DFT results

Experiment gives Sc (P63/mmc) a C33 of 107 GPa (hcp, 300 K), a C44 of 27.2 GPa (α, close-packed hexagonal, single crystal, 300 K), a Poisson's ratio of 0.28 (α), a longitudinal speed of sound of 5.57 km/s (polycrystal, transducer transit time) and a transverse speed of sound of 3.07 km/s (polycrystal, transducer transit time). Within r²SCAN, hcp Sc (space group P6_3/mmc, hexagonal) is found to have an elastic stiffness c33 of 96.84 GPa, an elastic stiffness c44 of 24.47 GPa, a max. Γ phonon freq. (computed cell) of 236.5 cm⁻¹, a Voigt-Reuss-Hill Poisson ratio ν_VRH of 0.284, a polycrystalline longitudinal sound velocity of 5.556 km s⁻¹ and an aggregate shear-wave velocity VS of 3.052 km s⁻¹.

tetragonal LaRu2Si2N (space group I4/mmm, tetragonal) was studied in HSE, where its elastic stiffness c33 equals 280.9 GPa, its elastic stiffness c44 equals 67.59 GPa, its Voigt-Reuss-Hill Poisson ratio ν_VRH equals 0.331, its polycrystalline longitudinal sound velocity equals 6.298 km s⁻¹, its aggregate shear-wave velocity VS equals 3.164 km s⁻¹ and its Debye temperature from elastic constants equals 420.7 K.

Within GGA-PBEsol, trigonal K6O2Se (space group P-31m, trigonal) is found to have an elastic stiffness c33 of 21.19 GPa, an elastic stiffness c44 of 9.39 GPa, a Voigt-Reuss-Hill Poisson ratio ν_VRH of 0.310, a polycrystalline longitudinal sound velocity of 3.582 km s⁻¹, an aggregate shear-wave velocity VS of 1.880 km s⁻¹ and a Debye temperature from elastic constants of 198.6 K.

tetragonal Ca2PtH4 (space group I4/mmm, tetragonal) was studied in GGA-PBEsol, where its elastic stiffness c33 equals 121.9 GPa, its elastic stiffness c44 equals 36.53 GPa, its Voigt-Reuss-Hill Poisson ratio ν_VRH equals 0.232, its polycrystalline longitudinal sound velocity equals 4.410 km s⁻¹, its aggregate shear-wave velocity VS equals 2.604 km s⁻¹ and its Debye temperature from elastic constants equals 378.8 K.

trigonal MoIr2Si2 (space group P-3m1, trigonal) was studied in GGA-PBEsol, where its elastic stiffness c33 equals 312.8 GPa, its elastic stiffness c44 equals 53.24 GPa, its direction-averaged Drude plasma frequency equals 5.851 eV, its ab-plane unscreened plasma frequency equals 6.110 eV, its bare c-axis plasma frequency ωp,c equals 5.293 eV and its direction-averaged ρλ equals 8.578 10⁻¹⁶ Ω m².

Within GGA-PBEsol, hexagonal Hf4ZnSnN2 (space group P-6m2, hexagonal) is found to have an elastic stiffness c33 of 251.9 GPa, an elastic stiffness c44 of 103.8 GPa, a Voigt-Reuss-Hill Poisson ratio ν_VRH of 0.254, a polycrystalline longitudinal sound velocity of 4.814 km s⁻¹, an aggregate shear-wave velocity VS of 2.765 km s⁻¹ and a Debye temperature from elastic constants of 364.6 K.

trigonal La2Au (space group P-3m1, trigonal) was studied in HSE, where its elastic stiffness c33 equals 66.42 GPa, its elastic stiffness c44 equals 17.43 GPa, its Voigt-Reuss-Hill Poisson ratio ν_VRH equals 0.330, its polycrystalline longitudinal sound velocity equals 2.156 km s⁻¹, its aggregate shear-wave velocity VS equals 1.085 km s⁻¹ and its Debye temperature from elastic constants equals 112.2 K.

Within GGA-PBEsol, trigonal Cu2Al3 (space group P-3m1, trigonal) is found to have an elastic stiffness c33 of 230.3 GPa, an elastic stiffness c44 of 49.78 GPa, a Voigt-Reuss-Hill Poisson ratio ν_VRH of 0.306, a polycrystalline longitudinal sound velocity of 6.121 km s⁻¹, an aggregate shear-wave velocity VS of 3.239 km s⁻¹ and a Debye temperature from elastic constants of 441.8 K.

Within HSE, tetragonal LaAl2Sb (space group P4/mmm, tetragonal) is found to have an elastic stiffness c33 of 98.07 GPa, an elastic stiffness c44 of 48.39 GPa, a Voigt-Reuss-Hill Poisson ratio ν_VRH of 0.238, a polycrystalline longitudinal sound velocity of 4.596 km s⁻¹, an aggregate shear-wave velocity VS of 2.697 km s⁻¹ and a Debye temperature from elastic constants of 309.0 K.

tetragonal InY4Ga3 (space group P4/mmm, tetragonal) was studied in GGA-PBEsol, where its elastic stiffness c33 equals 87.11 GPa, its elastic stiffness c44 equals 53.67 GPa, its Voigt-Reuss-Hill Poisson ratio ν_VRH equals 0.301, its polycrystalline longitudinal sound velocity equals 4.245 km s⁻¹, its aggregate shear-wave velocity VS equals 2.265 km s⁻¹ and its Debye temperature from elastic constants equals 265.5 K.

Within GGA-PBEsol, hexagonal Nb4C2SiSn (space group P-6m2, hexagonal) is found to have an elastic stiffness c33 of 298.6 GPa, an elastic stiffness c44 of 139.9 GPa, a Voigt-Reuss-Hill Poisson ratio ν_VRH of 0.285, a polycrystalline longitudinal sound velocity of 6.507 km s⁻¹, an aggregate shear-wave velocity VS of 3.569 km s⁻¹ and a Debye temperature from elastic constants of 484.9 K.

Within GGA-PBEsol, hexagonal SrPt2Zn3 (space group P6/mmm, hexagonal) is found to have an elastic stiffness c33 of 230.2 GPa, an elastic stiffness c44 of 47.03 GPa, a direction-averaged Drude plasma frequency of 6.323 eV, an ab-plane unscreened plasma frequency of 5.088 eV, a bare c-axis plasma frequency ωp,c of 8.256 eV and a direction-averaged ρλ of 10.84 10⁻¹⁶ Ω m².

Within GGA-PBEsol, tetragonal PdCuSbO (space group P4/nmm, tetragonal) is found to have an elastic stiffness c33 of 89.82 GPa, an elastic stiffness c44 of 3.40 GPa and a Voigt-Reuss-Hill Poisson ratio ν_VRH of 0.439.

rhombohedral Na3WO3F3 (space group R3, rhombohedral) was studied in HSE, where its elastic stiffness c33 equals 70.11 GPa, its elastic stiffness c44 equals 25.58 GPa, its Voigt-Reuss-Hill Poisson ratio ν_VRH equals 0.269, its polycrystalline longitudinal sound velocity equals 4.306 km s⁻¹, its aggregate shear-wave velocity VS equals 2.421 km s⁻¹ and its Debye temperature from elastic constants equals 336.8 K.

hexagonal ZrW2AlC2 (space group P6_3/mmc, hexagonal) was studied in GGA-PBEsol, where its elastic stiffness c33 equals 382.0 GPa, its elastic stiffness c44 equals 164.9 GPa, its Voigt-Reuss-Hill Poisson ratio ν_VRH equals 0.273, its polycrystalline longitudinal sound velocity equals 6.094 km s⁻¹, its aggregate shear-wave velocity VS equals 3.406 km s⁻¹ and its Debye temperature from elastic constants equals 481.6 K.

Within HSE, VMoSi4C6 (space group P3m1) is found to have an elastic stiffness c33 of 482.0 GPa, an elastic stiffness c44 of 101.3 GPa, a Voigt-Reuss-Hill Poisson ratio ν_VRH of 0.247, a polycrystalline longitudinal sound velocity of 9.930 km s⁻¹, an aggregate shear-wave velocity VS of 5.753 km s⁻¹ and a Debye temperature from elastic constants of 858.9 K.

trigonal TiTa2W3N6 (space group P3m1, trigonal) was studied in GGA-PBEsol, where its elastic stiffness c33 equals 746.8 GPa, its elastic stiffness c44 equals 154.8 GPa, its Voigt-Reuss-Hill Poisson ratio ν_VRH equals 0.269, its polycrystalline longitudinal sound velocity equals 6.661 km s⁻¹, its aggregate shear-wave velocity VS equals 3.743 km s⁻¹ and its Debye temperature from elastic constants equals 572.6 K.

tetragonal MnAlSn (space group I4mm, tetragonal) was studied in r²SCAN, where its elastic stiffness c33 equals 204.5 GPa, its elastic stiffness c44 equals 125.9 GPa, its Voigt-Reuss-Hill Poisson ratio ν_VRH equals 0.226, its polycrystalline longitudinal sound velocity equals 6.012 km s⁻¹, its aggregate shear-wave velocity VS equals 3.576 km s⁻¹ and its Debye temperature from elastic constants equals 476.2 K.

Within GGA-PBEsol, trigonal LaTiBiO6 (space group P312, trigonal) is found to have an elastic stiffness c33 of 144.7 GPa, an elastic stiffness c44 of 52.54 GPa, a Voigt-Reuss-Hill Poisson ratio ν_VRH of 0.340, a polycrystalline longitudinal sound velocity of 5.445 km s⁻¹, an aggregate shear-wave velocity VS of 2.680 km s⁻¹ and a Debye temperature from elastic constants of 370.3 K.

Within GGA-PBEsol, Na2SrBiF (space group P4/mmm) is found to have an elastic stiffness c33 of 71.07 GPa, an elastic stiffness c44 of 22.26 GPa, a Voigt-Reuss-Hill Poisson ratio ν_VRH of 0.201, a polycrystalline longitudinal sound velocity of 3.674 km s⁻¹, an aggregate shear-wave velocity VS of 2.248 km s⁻¹ and a Debye temperature from elastic constants of 256.7 K.

Within GGA-PBEsol, hexagonal V4ZnGeC2 (space group P-6m2, hexagonal) is found to have an elastic stiffness c33 of 299.6 GPa, an elastic stiffness c44 of 128.2 GPa, a Voigt-Reuss-Hill Poisson ratio ν_VRH of 0.240, a polycrystalline longitudinal sound velocity of 7.221 km s⁻¹, an aggregate shear-wave velocity VS of 4.225 km s⁻¹ and a Debye temperature from elastic constants of 616.2 K.

tetragonal BaSnN2 (space group I-42d, tetragonal) was studied in GGA-PBEsol, where its elastic stiffness c33 equals 79.48 GPa, its elastic stiffness c44 equals 42.02 GPa, its Voigt-Reuss-Hill Poisson ratio ν_VRH equals 0.335, its polycrystalline longitudinal sound velocity equals 4.463 km s⁻¹, its aggregate shear-wave velocity VS equals 2.226 km s⁻¹ and its Debye temperature from elastic constants equals 283.1 K.

Within GGA-PBEsol, hexagonal KGdPo2 (space group P6_3/mmc, hexagonal) is found to have an elastic stiffness c33 of 41.09 GPa, an elastic stiffness c44 of 15.98 GPa, a maximum site-projected spin moment of 6.930 μB, a Voigt-Reuss-Hill Poisson ratio ν_VRH of 0.264, a polycrystalline longitudinal sound velocity of 2.561 km s⁻¹ and an aggregate shear-wave velocity VS of 1.451 km s⁻¹.

Within HSE, trigonal Ta4CN (space group P-3m1, trigonal) is found to have an elastic stiffness c33 of 507.4 GPa, an elastic stiffness c44 of 143.1 GPa, a Voigt-Reuss-Hill Poisson ratio ν_VRH of 0.284, a polycrystalline longitudinal sound velocity of 5.596 km s⁻¹, an aggregate shear-wave velocity VS of 3.073 km s⁻¹ and a Debye temperature from elastic constants of 428.4 K.